| crystal | space group | experiment | method | G [GPa] | elastic modulus [GPa] |
|---|---|---|---|---|---|
| BaAc$_2$GeSe$_2$ | Pmma, orthorhombic | - | r2SCAN+rVV10 | 31 | 77 |
| La$_8$O$_8$NS$_2$F | P2/m, monoclinic | - | DFT (r2SCAN) | 47 | 124 |
| Cr$_2$GeC | R$\bar{3}$m, rhombohedral | Cr2GeC (P63/mmc): shear modulus = 80 GPa (ultrasound), Young's modulus = 200 GPa (polycrystal) | DFT (r2SCAN) | 82 | 205 |
| Sc$_{17}$Ti$_4$Ta$_4$C$_{21}$ | P$\bar{1}$, triclinic | - | DFT (r2SCAN) | 119 | 284 |